HSE run on rhombohedral Al8As3Sb5 (R3m, No. 160), at 2 GPa finished: a-axis length = 4.191 Å, unit cell dimension c = 82.24 Å, D_calc = 4.180 g/cm3, mean nearest-neighbour (NN) spacing = 2.536 Å, shortest bond length from Sb to its first coordination sphere = 2.600 Å, distance from Sb to its farthest first-shell neighbor = 2.638 Å
r²SCAN run on monoclinic Zr2Ti3Ge4 (P21/c, No. 14), +1.6% biaxial strain in the (001) plane finished: a-axis length = 7.061 Å, unit-cell parameter b = 7.045 Å, unit cell dimension c = 6.745 Å, D_calc = 6.508 g/cm3, mean nearest-neighbour (NN) spacing = 2.621 Å, shortest bond length from Ge to its first coordination sphere = 2.570 Å
r²SCAN run on Ge3Si2C (P3m1), -3% uniaxial strain along [0001] finished: a-axis length = 3.713 Å, unit cell dimension c = 17.93 Å, D_calc = 4.438 g/cm3, mean nearest-neighbour (NN) spacing = 2.171 Å, shortest bond length from Ge to its first coordination sphere = 1.993 Å, distance from Ge to its farthest first-shell neighbor = 2.399 Å
r²SCAN run on trigonal Nb4V2Mo3 (P-3m1, No. 164) finished: a-axis length = 4.527 Å, unit cell dimension c = 8.172 Å, D_calc = 8.715 g/cm3, mean nearest-neighbour (NN) spacing = 2.679 Å, shortest bond length from Nb to its first coordination sphere = 2.690 Å, distance from Nb to its farthest first-shell neighbor = 2.792 Å
HSE06+D3 run on orthorhombic CO2 (Pbcn, No. 60) (remark: doubtful: two programs disagree under rVV10) finished: a-axis length = 4.875 Å, unit-cell parameter b = 6.435 Å
HSE run on orthorhombic ZnSnAsP (I212121, No. 24), +3.6% uniaxial strain along [100] finished: a-axis length = 5.961 Å, unit-cell parameter b = 5.713 Å, unit cell dimension c = 11.44 Å, D_calc = 4.946 g/cm3, mean nearest-neighbour (NN) spacing = 2.467 Å, shortest bond length from P to its first coordination sphere = 2.418 Å
r²SCAN+rVV10 run on monoclinic CdGeI4 (C2/m, No. 12), at 8 GPa finished: a-axis length = 14.39 Å, unit-cell parameter b = 3.993 Å, unit cell dimension c = 6.811 Å, D_calc = 6.633 g/cm3, mean nearest-neighbour (NN) spacing = 2.881 Å, shortest bond length from I to its first coordination sphere = 2.874 Å
GGA-PBEsol run on rhombohedral NaNCO (R3m, No. 160) finished: a-axis length = 3.608 Å, unit cell dimension c = 15.10 Å, D_calc = 1.902 g/cm3, mean nearest-neighbour (NN) spacing = 1.511 Å; vs experiment: a = 3.576, c = 15.1 Å, density = 1.937 g/cm³ (F5_1 type)
r²SCAN run on cubic La3Cu3Bi4 (I-43d, No. 220) finished: a-axis length = 10.08 Å, D_calc = 9.357 g/cm3, mean nearest-neighbour (NN) spacing = 2.888 Å, shortest bond length from La to its first coordination sphere = 3.087 Å, distance from La to its farthest first-shell neighbor = 3.528 Å; vs experiment: a = 9.97 Å
r²SCAN+rVV10 run on monoclinic Ta2GaCl6 (C2/m, No. 12) finished: a-axis length = 12.77 Å, unit-cell parameter b = 3.321 Å, unit cell dimension c = 10.55 Å, D_calc = 5.144 g/cm3, mean nearest-neighbour (NN) spacing = 2.554 Å, cell angle beta (conventional cell) = 111.7 degrees
HSE run on Zn2SiO4-V (Imma), -3% biaxial strain in the (001) plane finished: a-axis length = 5.580 Å, unit-cell parameter b = 11.18 Å, unit cell dimension c = 8.796 Å, D_calc = 5.396 g/cm3, mean nearest-neighbour (NN) spacing = 1.770 Å, shortest bond length from Si to its first coordination sphere = 1.625 Å; vs experiment: Zn2SiO4 (Imma): a = 5.74, b = 11.507, c = 8.396 Å (diffraction, on the paper's own axes); unstrained Zn2SiO4 (beta (modified spinel), Imma): density = 5.34 g/cm³
GGA-PBEsol run on hexagonal LaGdNi4Ga2 (P-6m2, No. 187), at 8 GPa finished: a-axis length = 4.066 Å, unit cell dimension c = 8.742 Å, D_calc = 8.892 g/cm3, mean nearest-neighbour (NN) spacing = 2.486 Å, shortest bond length from Gd to its first coordination sphere = 2.659 Å, distance from Gd to its farthest first-shell neighbor = 3.137 Å
HSE run on orthorhombic Y3InS6 (Cmc21, No. 36) finished: a-axis length = 10.68 Å, unit-cell parameter b = 13.37 Å, unit cell dimension c = 6.573 Å, D_calc = 4.061 g/cm3, mean nearest-neighbour (NN) spacing = 2.572 Å, shortest bond length from S to its first coordination sphere = 2.422 Å
GGA-PBEsol run on Co9ZnGa2 (P4/mmm), at 4 GPa finished: a-axis length = 3.514 Å, unit cell dimension c = 10.52 Å, D_calc = 9.398 g/cm3, mean nearest-neighbour (NN) spacing = 2.478 Å, shortest bond length from Zn to its first coordination sphere = 2.475 Å, distance from Zn to its farthest first-shell neighbor = 2.484 Å
GGA-PBEsol run on SmTi2AlN (P4/mmm), at 3 GPa finished: a-axis length = 4.148 Å, unit cell dimension c = 4.654 Å, D_calc = 5.954 g/cm3, mean nearest-neighbour (NN) spacing = 2.296 Å
r²SCAN run on hexagonal Ti4InN2S (P-6m2, No. 187), +2.4% biaxial strain in the (11-20) plane finished: a-axis length = 3.178 Å, unit cell dimension c = 12.78 Å, D_calc = 5.550 g/cm3, mean nearest-neighbour (NN) spacing = 2.271 Å, shortest bond length from Ti to its first coordination sphere = 2.081 Å, distance from Ti to its farthest first-shell neighbor = 2.175 Å
GGA-PBEsol run on rhombohedral Tl3AsSe3 (R3m, No. 160), +0.75% uniaxial strain along [1-100] finished: a-axis length = 9.839 Å, unit cell dimension c = 7.021 Å, D_calc = 7.860 g/cm3, mean nearest-neighbour (NN) spacing = 2.718 Å, shortest bond length from Se to its first coordination sphere = 2.415 Å, distance from Se to its farthest first-shell neighbor = 2.416 Å; vs experiment: unstrained Tl3AsSe3 (R3m): a = 9.87, c = 7.094 Å (diffraction), density = 7.83 g/cm³
r²SCAN run on RuCo3Si8 (Cmmm), at 4 GPa finished: a-axis length = 7.524 Å, unit-cell parameter b = 10.91 Å, unit cell dimension c = 3.751 Å, D_calc = 5.418 g/cm3, mean nearest-neighbour (NN) spacing = 2.290 Å, shortest bond length from Ru to its first coordination sphere = 2.398 Å
GGA-PBEsol run on orthorhombic Gd2B3C2 (Cmmm, No. 65), +0.75% uniaxial strain along [001] finished: a-axis length = 3.373 Å, unit-cell parameter b = 13.64 Å, unit cell dimension c = 3.693 Å, D_calc = 7.250 g/cm3, mean nearest-neighbour (NN) spacing = 1.778 Å, shortest bond length from C to its first coordination sphere = 1.440 Å
r²SCAN run on monoclinic AgGaSeSO8 (Cm, No. 8) finished: a-axis length = 8.010 Å, unit-cell parameter b = 5.289 Å, unit cell dimension c = 7.250 Å, D_calc = 4.508 g/cm3, mean nearest-neighbour (NN) spacing = 1.661 Å
r²SCAN+D3(BJ) run on C28H14Cl2N4 (P-1), +2.25% biaxial strain in the (001) plane finished: a-axis length = 7.371 Å, unit-cell parameter b = 8.175 Å, unit cell dimension c = 9.718 Å, D_calc = 1.516 g/cm3, mean nearest-neighbour (NN) spacing = 1.201 Å, shortest bond length from N to its first coordination sphere = 1.170 Å
r²SCAN run on hexagonal InPbSb (P63mc, No. 186), +3% biaxial strain in the (0001) plane finished: a-axis length = 4.533 Å, unit cell dimension c = 11.10 Å, D_calc = 7.465 g/cm3, mean nearest-neighbour (NN) spacing = 3.115 Å, shortest bond length from Sb to its first coordination sphere = 3.081 Å, distance from Sb to its farthest first-shell neighbor = 3.183 Å
HSE06+D3 run on orthorhombic Ge2H6O2S (Cmcm, No. 63), -1.5% uniaxial strain along [010] finished: a-axis length = 7.820 Å, unit-cell parameter b = 9.364 Å, unit cell dimension c = 8.582 Å, D_calc = 2.276 g/cm3, mean nearest-neighbour (NN) spacing = 1.499 Å, shortest bond length from Ge to its first coordination sphere = 1.514 Å
HSE run on Li2Si3O7 (Pbcm), +1.6% uniaxial strain along [100] finished: a-axis length = 6.084 Å, unit-cell parameter b = 4.875 Å, unit cell dimension c = 19.61 Å, D_calc = 2.399 g/cm3, mean nearest-neighbour (NN) spacing = 1.660 Å, shortest bond length from O to its first coordination sphere = 1.581 Å; vs experiment: Li2Si3O7 (Pbcm): a = 5.997, b = 4.869, c = 19.648 Å (298 K, diffraction, on the paper's own axes)
r²SCAN run on monoclinic TiNb4 (C2/m, No. 12), -0.8% uniaxial strain along [100] finished: a-axis length = 13.73 Å, unit-cell parameter b = 4.634 Å, unit cell dimension c = 2.825 Å, D_calc = 7.838 g/cm3, mean nearest-neighbour (NN) spacing = 2.807 Å, shortest bond length from Ti to its first coordination sphere = 2.825 Å
r²SCAN run on tetragonal Ba4Zr3S10 (I4/mmm, No. 139) finished: a-axis length = 5.021 Å, unit cell dimension c = 35.76 Å, D_calc = 4.213 g/cm3, mean nearest-neighbour (NN) spacing = 2.697 Å
rev-vdW-DF2 run on triclinic CH2N4 (P1, No. 1) finished: a-axis length = 3.572 Å, unit-cell parameter b = 4.671 Å, unit cell dimension c = 4.907 Å, D_calc = 1.625 g/cm3, mean nearest-neighbour (NN) spacing = 1.177 Å; vs experiment: a = 3.725, b = 4.773, c = 4.936 Å (293 K, X-ray diffraction, on the paper's own axes)
r²SCAN+rVV10 run on orthorhombic MoS3 (Pnma, No. 62), -1.2% biaxial strain in the (001) plane finished: a-axis length = 14.74 Å, unit-cell parameter b = 4.366 Å, unit cell dimension c = 5.978 Å, D_calc = 3.316 g/cm3, mean nearest-neighbour (NN) spacing = 2.182 Å, shortest bond length from S to its first coordination sphere = 2.106 Å
HSE run on trigonal Be4Zn2Se5Te (P3m1, No. 156), -0.5% biaxial strain in the (0001) plane finished: a-axis length = 3.797 Å, unit cell dimension c = 18.97 Å, D_calc = 4.832 g/cm3, mean nearest-neighbour (NN) spacing = 2.283 Å, shortest bond length from Te to its first coordination sphere = 2.373 Å, distance from Te to its farthest first-shell neighbor = 2.625 Å
GGA-PBEsol run on tetragonal ZrTiFe2Ir2Ga2 (P-4m2, No. 115) finished: a-axis length = 4.269 Å, unit cell dimension c = 6.072 Å, D_calc = 11.62 g/cm3, mean nearest-neighbour (NN) spacing = 2.600 Å
r²SCAN run on rhombohedral MgBiF6 (R-3m, No. 166), at 8 GPa finished: a-axis length = 6.570 Å, D_calc = 6.094 g/cm3, mean nearest-neighbour (NN) spacing = 2.138 Å, Mg-site bond length averaged over the 12 nearest neighbours = 2.530 Å
HSE run on Sc4As2Se3 (C2/m), +3% uniaxial strain along [010] finished: a-axis length = 12.74 Å, unit-cell parameter b = 4.011 Å, unit cell dimension c = 9.609 Å, D_calc = 4.440 g/cm3, mean nearest-neighbour (NN) spacing = 2.637 Å, shortest bond length from As to its first coordination sphere = 2.548 Å